{"formula": "CsI2Br", "sg": "Pnma", "xc": "HSE06", "theoretical energy band gap [eV]": 2.8}
{"formula": "MgY3H4", "sg": "P4/mmm, #123", "xc": "r²SCAN", "theoretical energy band gap [eV]": 0.0}
{"formula": "VAl2O4", "sg": "Imma, #74", "xc": "PBE", "theoretical energy band gap [eV]": 0.3}
{"formula": "In2SrSe4", "sg": "Cccm, #66", "xc": "HSE06", "theoretical energy band gap [eV]": 2.6}
{"formula": "ordered Mg0.5Cd0.5I2", "sg": "R-3m, #166", "xc": "HSE06", "theoretical energy band gap [eV]": 3.3}
{"formula": "beta-antimony(III) bromide", "xc": "HSE06", "theoretical energy band gap [eV]": 3.9}
{"formula": "PbTi2O6", "sg": "P-31m", "xc": "HSEsol", "theoretical energy band gap [eV]": 2.6}
{"formula": "Mn2O5As", "sg": "C2/c, #15", "xc": "r²SCAN+U", "theoretical energy band gap [eV]": 0.3}
{"formula": "Nd3Mg", "sg": "Pm-3m", "xc": "PBE", "remark": "4f levels left out", "theoretical energy band gap [eV]": 0.0}
{"formula": "CaAl2Si2-type Cd2BaAs2", "case": "start: r²SCAN", "xc": "GW (G₀W₀@r²SCAN)", "theoretical energy band gap [eV]": 1.0, "lab value": "band gap 0.73 eV (powder, photoluminescence)"}
{"formula": "Cs2AgAuO2", "sg": "Fmmm", "xc": "HSE06", "theoretical energy band gap [eV]": 2.6}
{"formula": "LiCs2P", "sg": "P63/mmc, #194", "xc": "GW (G₀W₀@r²SCAN)", "theoretical energy band gap [eV]": 1.1}
{"formula": "ordered K0.5Na0.5OsO3", "sg": "Imma, #74", "xc": "r²SCAN", "theoretical energy band gap [eV]": 0.0}
{"formula": "BaBiO2Cl", "sg": "Cmmm", "xc": "r²SCAN+rVV10", "theoretical energy band gap [eV]": 3.1, "lab value": "BaBiO2Cl (Cmcm): band gap 3.71 eV (powder, UV-vis diffuse reflectance)"}
{"formula": "Bi2Si2O7", "sg": "P21/m, #11", "xc": "DD-r²SCANH with spin-orbit coupling", "theoretical energy band gap [eV]": 4.7}
{"formula": "cadmium germanium diphosphide", "sg": "Pna21, #33", "xc": "r²SCAN+D4", "theoretical energy band gap [eV]": 1.4, "lab value": "CdGeP2 (I-42d): band gap 1.8 eV"}
{"formula": "CaMg3Te4", "sg": "I-42m", "xc": "HSEsol", "theoretical energy band gap [eV]": 3.3}
{"formula": "SrSiF6", "sg": "Cmc21", "xc": "HSE06", "theoretical energy band gap [eV]": 10.2}
{"formula": "InLiSi2O6 pyroxene", "xc": "HSE06", "theoretical energy band gap [eV]": 5.7}
{"formula": "La3SbSe3", "sg": "R3c, #161", "xc": "DD-r²SCANH with spin-orbit coupling", "theoretical energy band gap [eV]": 1.1}
{"formula": "lanthanum tungsten nitride", "sg": "Cmcm, #63", "xc": "HSE06", "theoretical energy band gap [eV]": 2.3, "lab value": "LaWN3 (R3c): band gap 1.2 eV (powder)"}
{"formula": "PdBrF", "sg": "P3m1, #156", "xc": "HSE06", "theoretical energy band gap [eV]": 2.3}
{"formula": "BiRb2Cs2H", "sg": "Cmc21, #36", "xc": "HSE06", "theoretical energy band gap [eV]": 1.0}
{"formula": "PtNa2As2", "sg": "Cmcm, #63", "xc": "HSE06", "theoretical energy band gap [eV]": 0.0}
{"formula": "SnTiS3", "sg": "P-31m, #162", "xc": "r²SCAN+rVV10", "theoretical energy band gap [eV]": 0.0}
{"formula": "Cu2ZnCl4", "sg": "Pmn21", "xc": "HSE06", "theoretical energy band gap [eV]": 3.2}
{"formula": "BiSrBaSbO6", "sg": "F-43m, #216", "xc": "HSE06", "theoretical energy band gap [eV]": 2.8}
{"formula": "Cr3B4", "sg": "Immm, #71", "xc": "PBE", "theoretical energy band gap [eV]": 0.0, "lab value": "band gap 0 eV (metallic, no gap)"}
{"formula": "OsNa2SbO6", "sg": "R32, #155", "xc": "r²SCAN+rVV10", "theoretical energy band gap [eV]": 0.9}
{"formula": "Al2Mg2Se3S2", "sg": "P-3m1, #164", "xc": "HSE06", "theoretical energy band gap [eV]": 2.4}
{"formula": "Bi2Cs3I6Cl3", "sg": "P-3m1, #164", "xc": "HSE06", "theoretical energy band gap [eV]": 2.8, "lab value": "optical gap 2.07 eV"}
{"formula": "HgAgSI", "sg": "P212121, #19", "xc": "r²SCAN+rVV10", "theoretical energy band gap [eV]": 1.8}